monoclinic intermetallic FeCo3Ni (space group Cm), -1.5% biaxial strain in the (001) plane by PBEsol => lattice parameter a 8.013 Å, cell length b 2.417 Å, c-axis lattice parameter 6.060 Å, volumetric mass density 9.320 g/cm³, mean nearest-neighbour (NN) spacing 2.411 Å, minimum distance from Co to its nearest neighbors 2.405 Å
monoclinic ordered Pt2Ge0.5Si0.5 (space group C2/m), at 3 GPa by PBEsol => lattice parameter a 7.226 Å, cell length b 3.916 Å, c-axis lattice parameter 7.249 Å, volumetric mass density 15.59 g/cm³, mean nearest-neighbour (NN) spacing 2.447 Å, minimum distance from Si to its nearest neighbors 2.433 Å
Pt (platinum) by PBE => lattice parameter a 3.970 Å, volumetric mass density 20.71 g/cm³, mean nearest-neighbour (NN) spacing 2.807 Å; vs experimental value: a = 3.92 Å (fcc), density = 21.4 g/cm³ (at STP)
hexagonal intermetallic Mg2Sm6Fe3Al (space group P63cm) by PBE => lattice parameter a 8.294 Å, c-axis lattice parameter 9.499 Å